{"compound": "Pb2BO3Br", "space_group": "P321", "method": "DSH", "calculated E_g [eV]": 5.2, "lab value": "band gap = 3.33 eV (UV absorption edge)"}
{"compound": "Hf3ZrN4", "space_group": "Pmmm", "method": "r²SCAN-L", "mean density of states in a window of roughly ±0.2 eV centred on E_F [states/eV per atom]": 0.311}
{"compound": "Cd2Zn4S5Se", "space_group": "R3m", "method": "PBE0", "average volume per atom [Å³ per atom]": 22}
{"compound": "YZn3Sb3", "space_group": "P6_3/mmc", "method": "DFT-HSE06", "calculated E_g [eV]": 0.4}
{"compound": "MnCo4Ga3", "space_group": "R-3m", "system": "-1.2% isotropic strain within the (0001) plane", "method": "DFT-r2SCAN", "remark": "without LO-TO splitting", "highest Γ-point phonon frequency [1/cm]": 291}
{"compound": "AlTe (aluminium monotelluride)", "space_group": "P6_3/mmc", "method": "TASK", "mean density of states in a window of roughly ±0.2 eV centred on E_F [states/eV per atom]": 0.227, "average electron speed at the Fermi level [10⁵ m/s]": 10.60}
{"compound": "MgCd2SSe2", "space_group": "P3m1", "method": "PET-MAD-S 1.6 (machine-learned potential)", "lowest zone-center optical phonon frequency (negative if imaginary) [1/cm]": 55.88}
{"compound": "Li2BaSe2", "space_group": "P-3m1", "method": "DFT-PBEsol", "stiffness matrix element C13 [GPa]": 24.17, "stiffness matrix element C33 [GPa]": 75.23, "stiffness matrix element C44 [GPa]": 26.77, "Poisson's ratio (Hill)": 0.235, "speed of sound (longitudinal, polycrystalline) [km/s]": 4.018, "shear sound speed (polycrystalline) [km/s]": 2.364}
{"compound": "Ti3Pt", "space_group": "Pm-3n", "system": "at 3 GPa", "method": "DFT-r2SCAN", "remark": "without LO-TO splitting", "highest Γ-point phonon frequency [1/cm]": 315}
{"compound": "In2P2S2Te5Se", "space_group": "P1", "system": "+0.5% [010] uniaxial strain", "method": "DFT-r2SCAN", "remark": "doubtful", "direction-averaged optical dielectric constant": 8.150, "static refractive index n(0) averaged over directions": 2.855}
{"compound": "BaAg2Sn2", "space_group": "I4/mmm", "system": "+0.75% isotropic strain within the (100) plane", "method": "optB88-vdW", "mean density of states in a window of roughly ±0.2 eV centred on E_F [states/eV per atom]": 0.387, "strain energy E_s [meV atom⁻¹]": 0.933, "mean in-plane normal stress in the tension-positive convention [GPa]": 0.650}
{"compound": "MgAuCuSn", "space_group": "F-43m", "method": "DFT-r2SCAN", "remark": "without LO-TO splitting", "highest Γ-point phonon frequency [1/cm]": 204}